DFT results

CrB-type CuZr
functional: PBEsol
average DOS within approximately ±0.2 eV of the Fermi level: 0.928 states/eV per atom

AcCl3 (actinium chloride) in P63/m, hexagonal
functional: PBEsol
remark: without LO-TO splitting
ω_max(Γ): 240 cm⁻¹

MgPb2S2Se in Imm2, orthorhombic, +0.5% biaxial strain in the (100) plane
functional: PBE
largest Pb–ligand distance in the first coordination shell: 3.168 Å
out-of-plane strain normal to (100): -0.331 %

TiMn2 Laves phase, -3% uniaxial strain along [1-100]
functional: PBEsol
cell length a: 4.591 Å
cell parameter along the c axis: 7.764 Å
crystallographic density Dx: 7.226 g/cc
average nearest-neighbor distance: 2.389 Å
shortest Ti–neighbor distance in the first coordination shell: 2.648 Å
largest Ti–ligand distance in the first coordination shell: 2.898 Å
measured: unstrained TiMn2 (MgZn2 type, P63/mmc): a = 4.831, c = 7.939 Å (X-ray diffraction)

TiTaN2 (titanium tantalum nitride) in P4/mmm, tetragonal, +3% biaxial strain in the (001) plane
functional: PBEsol
cell length a: 3.139 Å
cell parameter along the c axis: 4.247 Å
crystallographic density Dx: 10.19 g/cc
average nearest-neighbor distance: 2.124 Å
shortest Ta–neighbor distance in the first coordination shell: 2.124 Å
largest Ta–ligand distance in the first coordination shell: 2.219 Å

Bi8Se3S in P3m1, trigonal, +2.4% uniaxial strain along [0001], other dimensions held
functional: PBE
remark: doubtful
strain energy per atom: 2.963 meV atom⁻¹

SrCaZr2O6 (strontium calcium zirconium oxide) in P4/mmm, tetragonal
functional: LDA
theoretical energy gap: 3.20 eV

InYAlN3 in P21
functional: RPBE
remark: doubtful: it includes the strain energy of another functional's geometry
heat of formation: -0.74 eV atom⁻¹

Cs2SiS4 in C2/m
functional: PBEsol
heat of formation: -1.04 eV atom⁻¹

rock-salt PbSe
functional: rVV10
V/N: 30.3 A^3/atom
measured: volume 28.71 Å³/atom (diffraction)

intermetallic RuPt in P-6m2, hexagonal, +3% biaxial strain in the (11-20) plane, other dimensions held
functional: optB88-vdW
average DOS within approximately ±0.2 eV of the Fermi level: 1.649 states/eV per atom
avg. Fermi velocity vF: 3.182 10⁵ m/s
strain energy per atom: 47.78 meV atom⁻¹
average in-plane stress (tensile positive): 15.61 GPa

Zr3Ge3N8 in C2, -0.5% biaxial strain in the (100) plane
functional: PBEsol
theoretical energy gap: 1.51 eV